DFT results

Calculations on Ba<sub>2</sub>Rh<sub>2</sub>Zn in R-3m with HSE06 yield a cell volume per atom of 34 Å3/atom. Calculations on CaNb<sub>2</sub>O<sub>6</sub> in C2/m (-1% biaxial strain in the (001) plane) with GGA-PBEsol yield a cell volume per atom of 13 Å3/atom. In experiments on unstrained CaNb2O6 (Pbcn), the volume is 12.41 Å³/atom (diffraction). With PET-OMAD-S (machine-learned potential), we obtain for GeMgN<sub>2</sub> in R-3m (+1% uniaxial strain along [11-20]) a cell volume per atom of 10 Å3/atom. With revPBE0, we obtain for stannite CdCu<sub>2</sub>SnTe<sub>4</sub> a cell volume per atom of 31 Å3/atom. With r²SCAN, we obtain for MgSbS in Pmn21 a cell volume per atom of 23 Å3/atom. With LDA, we obtain for Cd<sub>2</sub>Mg<sub>2</sub>S<sub>3</sub>Se in Pmm2 (at 1 GPa) a cell volume per atom of 24 Å3/atom. Calculations on ordered Mg<sub>0.75</sub>Zn<sub>0.25</sub>Se in I-42m with GGA-PBEsol yield a cell volume per atom of 25 Å3/atom. Calculations on wurtzite AsGa in P6<sub>3</sub>mc (-1.5% biaxial strain in the (11-20) plane) with PET-OMAD-S+D3(BJ) (machine-learned potential) yield a cell volume per atom of 22 Å3/atom. In experiments on unstrained AsGa (F-43m), the volume is 22.59 Å³/atom (diffraction). Calculations on ordered In<sub>0.5</sub>Al<sub>0.5</sub>Sb in R3m with LDA yield a cell volume per atom of 31 Å3/atom. With GGA-PBEsol, we obtain for Br<sub>6</sub>In<sub>3</sub>K<sub>2</sub>Tl in C2 a cell volume per atom of 35 Å3/atom. Calculations on BrCs<sub>2</sub>I<sub>3</sub>Pb in Immm with r²SCAN yield a cell volume per atom of 52 Å3/atom. Calculations on Al<sub>3</sub>B<sub>2</sub>Ga<sub>3</sub>P<sub>8</sub> in R3m with r²SCAN yield a cell volume per atom of 18 Å3/atom. With optB86b-vdW, we obtain for Y3InO in Pm-3m a cell volume per atom of 21 Å3/atom. With r²SCAN, we obtain for Ag<sub>2</sub>La<sub>2</sub>S<sub>3</sub>Se<sub>3</sub>Sr<sub>2</sub> in Cm a cell volume per atom of 27 Å3/atom. With N12, we obtain for CaNa<sub>2</sub>Se<sub>4</sub>Si in I-42m a cell volume per atom of 24 Å3/atom. Calculations on GePd in P2<sub>1</sub>3 with r²SCAN+SOC yield a cell volume per atom of 16 Å3/atom. In the lab, GePd (Pnma) shows a volume of 15.75 Å³/atom (diffraction). With r²SCAN+rVV10, we obtain for Y4RuNi in I422 a cell volume per atom of 24 Å3/atom. With SevenNet-0 (machine-learned potential), we obtain for Ba2AlAsO6 in Fm-3m a cell volume per atom of 12 Å3/atom. With optB88-vdW, we obtain for RhTi<sub>2</sub> in I4/mmm a cell volume per atom of 15 Å3/atom. Calculations on CdIn<sub>2</sub>N<sub>4</sub>Si in I-42m (at 10 GPa) with HSE06 yield a cell volume per atom of 13 Å3/atom. With HSE06, we obtain for In3Al2As5 in R3m (at 3 GPa) a cell volume per atom of 25 Å3/atom. With r²SCAN, we obtain for Hg3PI3 in Pm a cell volume per atom of 36 Å3/atom. Calculations on AgCuGeHgS<sub>4</sub> in I-4 with B3PW91 yield a cell volume per atom of 22 Å3/atom. With GGA-PBEsol, we obtain for Nb<sub>2</sub>Pd in I4/mcm (-2.4% biaxial strain in the (001) plane) a cell volume per atom of 17 Å3/atom.